DFT results

Task: estimate the GGA-PBEsol result for AgVF$_{6}$ [#12] (+2% uniaxial strain along [010], other dimensions held).
Answer: lowest optical phonon at the zone centre (negative if imaginary) -25.07 cm⁻¹

Q: What does PET-MAD-S 1.6 (machine-learned potential) give for ZnAl$_{3}$ [#12]?
A: The formation energy is 0.02 eV per atom.

Q: What does GGA-PBEsol give for Ga [#63] (at 12 GPa) (remark: doubtful)?
A: The lattice constant b is 8.336 Å.
Experiment gives Ga (Cmcm) a = 2.9, b = 8.13, c = 3.17 Å (257 K, diffraction, on the paper's own axes).

Q: What does r²SCAN give for NiGa2Se4 [P-42m]?
A: The net magnetic moment is 0.29 μB per atom.

Q: What does rVV10 give for NbMnTe$_{4}$ [#10]?
A: The formation energy is -0.21 eV per atom.

Task: estimate the r²SCAN result for Ga$_{2}$AlPAs$_{2}$ [#44].
Answer: lattice constant a 3.961 Å, lattice constant b 3.962 Å, lattice constant c 16.79 Å, density 4.377 g/cm³ and mean distance to the nearest neighbour 2.416 Å

Task: estimate the MACE-MPA-0+D3(BJ) (machine-learned potential) result for monoclinic GeAs.
Answer: formation energy -0.02 eV per atom

Q: What does r²SCAN+D3(BJ) give for Ac$_{2}$SeSBr$_{2}$ [#115] (remark: without LO-TO splitting)?
A: The highest zone-center phonon frequency is 218 cm⁻¹.

Task: estimate the GGA-PBEsol result for SrZn2P [I-4m2] (remark: without LO-TO splitting).
Answer: highest zone-center phonon frequency 284 cm⁻¹

Q: What does GGA-PBEsol give for InGa$_{3}$PSb$_{2}$As [#25]?
A: The bulk modulus is 58 GPa.

Task: estimate the HSE06 result for AlB2-type VB$_{2}$ [#191] (+1.5% uniaxial strain along [0001]).
Answer: volume 7.7 Å³ per atom
As measured, unstrained VB2 (P6/mmm) has a volume of 7.82 Å³/atom (diffraction).

Task: estimate the Stillinger-Weber (force field) result for Cd$_{2}$Zn$_{3}$S$_{2}$Se$_{3}$ [#44] (+1% biaxial strain in the (001) plane).
Answer: volume 23.6 Å³ per atom

Task: estimate the r²SCAN result for Pb$_{2}$SeTe [#25] (+0.8% uniaxial strain along [010]).
Answer: calculated smallest direct gap 0.743 eV
In experiments on unstrained PbSe0.5Te0.5 (alloy, Fm-3m), the band gap is 0.3 eV (300 K, optical gap).

Q: What does HSE06 give for RbZnAs [#129]?
A: The formation energy is -0.49 eV per atom.

Task: estimate the r²SCAN+D3(BJ) result for TiPt2S2Se4 [P3m1] (-1.5% biaxial strain in the (0001) plane, other dimensions held).
Answer: lowest optical phonon at the zone centre (negative if imaginary) 28.70 cm⁻¹

Q: What does r²SCAN+SOC give for CdPbS$_{2}$ [#160]?
A: The volume is 29.7 Å³ per atom.